ZrTeS4 (P2/m), sheet, 1 layer; rVV10; calculated minimum vertical band gap 1.307 eV
Au-Ag-Zn compound Au$_2$AgZn (#166); r2SCAN meta-GGA; volume per atom 17 Å^3/atom
InGa2As2Sb (Imm2); DFT-LDA (remark: doubtful: it includes the strain energy of another functional's geometry); E$_f$ -0.2 eV atom⁻¹
K3NaCu2P2 (Pm), Cs substituting for K (site 2 of 3), 1 in 12; DFT (PBEsol); substitutional energy 0.4 eV
VCdI4 (C2/m), sheet, 1 layer; HSE12s; total magnetic moment per atom 0.5 μB/atom
RbBeI$_3$ (rubidium beryllium iodide) (#12), neutral missing Rb atom (VRb), 30 atoms per supercell; r2SCAN meta-GGA; mean outward NN displacement Δr around the defect 0.048 Å; maximum host-atom displacement Δr$_{max}$ 0.321 Å
VRb$_2$Cl$_4$Br$_2$ (#139), (100) surface, 10.6 Å thick layer; HSE06 hybrid DFT; largest local magnetic moment (spin contribution) 1.007 μ_B
GaInAsP (#1); r²SCANh; InGaP$_2$–InGaAs$_2$ mixing energy (Cmmm endmembers as reference) 3.811 meV/atom
hexagonal MgB$_2$; DFT (PBEsol); volume per atom 9 Å^3/atom; vs observed: volume 9.68 Å³/atom (diffraction)
TaNb3Se3S3 (Pm); r2SCAN meta-GGA; isotropic aggregate V$_S$ 2.645 km s⁻¹; Θ$_D$ (elastic) 325.2 K
Fe2CoNi (Pmmm); HSE06 hybrid DFT; calculated band-gap energy 0.0 eV
Zr$_3$AlN (zirconium aluminum nitride) (#63), (110) surface, 9.6 Å thick layer; PET-OMat-S (machine-learned potential); surface energy γ 1.8 J/m²
VRu$_4$Ge$_3$ (vanadium ruthenium germanide) (#139), (100) surface, 4.2 Å thick layer; r2SCAN meta-GGA; surface energy γ 1.6 J/m²
Pu-Pt compound PuPt (#63); DFT (PBEsol); unit-cell parameter a 3.834 Å; b lattice parameter 10.63 Å; c-axis lattice parameter 4.249 Å; ρ$_{calc}$ 16.84 g cm⁻³; average nearest-neighbor distance 2.858 Å; minimum nearest-neighbour distance 2.830 Å
Ga$_7$PAs$_4$Sb$_2$ (#5), neutral missing Sb atom (VSb) (site 1 of 2), 28 atoms per supercell; r2SCAN meta-GGA; mean outward NN displacement Δr around the defect -0.138 Å; maximum host-atom displacement Δr$_{max}$ 0.752 Å
B11 AuTi (#129), Pt substitutional on Ti (PtTi), on 1 of 16 sublattice sites; HSE06 hybrid DFT; substitutional energy 0.3 eV
Sc$_6$Sn$_2$N (scandium tin nitride) (#225), (111) surface, 10.3 Å thick layer; r²SCAN+D3(BJ)-ATM; vacuum work function 3.8 eV
Al4As3P (Pm-3m); SevenNet-0 (machine-learned potential); bulk modulus B$_0$ 84 GPa
Ni-Au-In compound Ni$_2$AuIn$_2$ (#156), neutral missing Au atom (VAu) (11-fold site), 30-atom supercell, referenced to the pure elements; SevenNet-0 (machine-learned potential); defect formation energy 1.4 eV
ordered NbW$_{0.5}$Mo$_{1.5}$ (#65); HSE06 hybrid DFT; average DOS within approximately ±0.4 eV of the Fermi level 0.450 states/eV per atom
ZnFePO5 (P-1); vdW-DF-cx; largest local magnetic moment (spin contribution) 3.805 μ_B
NiZn$_2$Li$_3$Na$_3$O$_6$ (#157); DFT (PBEsol); volume per atom 11 Å^3/atom
In6Sn (R-3); DFT (PBEsol); unit-cell parameter a 14.10 Å; c-axis lattice parameter 3.173 Å
Ti3MoRu2 (P4/mmm), Fe substituting for Ru, 1 in 8; DFT-LDA; average DOS within approximately ±0.4 eV of the Fermi level 0.701 states/eV per atom
Cu3AsS4 (P-43m), neutral K interstitial, 32-atom cell; BEEF-vdW; average DOS within approximately ±0.4 eV of the Fermi level 0.392 states/eV per atom
Ti-Sn compound Ti$_5$Sn$_3$ (#193), Cd substitutional on Sn (CdSn), on 1 of 12 sublattice sites; DFT (PBEsol); average DOS within approximately ±0.4 eV of the Fermi level 0.936 states/eV per atom
theta-TaN, Y substitutional on Ta (YTa), on 1 of 18 sublattice sites; r2SCAN meta-GGA; unit-cell parameter a 2.956 Å; c-axis lattice parameter 2.891 Å; ⟨d⟩ from the doped site to its 6 NNs 2.329 Å; change in average atomic volume 1.551 %
tetragonal Al3Cu3NbTa (P4mm, No. 99), Au_Cu (next to 2 Al, 6 Cu, 2 Nb and 2 Ta), 1 in every 12 substituted; r2SCAN meta-GGA; substitutional energy -0.2 eV
alpha-Y, substitutional Sc (ScY), on 1 of 36 sublattice sites; HSE06 hybrid DFT; substitutional energy 0.1 eV
Ce-Ru-Sn compound CeRuSn (#12); N12 (remark: doubtful: it includes the strain energy of another functional's geometry); E$_f$ -0.7 eV atom⁻¹
NbVO5 (P21/m); r²SCAN+D3(BJ) (remark: doubtful); electron effective mass 1.23 m0
Zr-Pd-Ag compound ZrPd$_5$Ag$_2$ (#139), (100) surface, 4.0 Å thick layer; HSE12 (remark: doubtful); average DOS within approximately ±0.2 eV of the Fermi level 0.216 states/eV per atom